First-principles data

crystal & space group & method & volume [Å³/atom] & measured \\
\hline
cubic magnesium telluride (MgTe) & Fm3̄m & DFT (r2SCAN) & 26.3 & MgTe (P63mc): volume 32.42 Å³/atom (diffraction) \\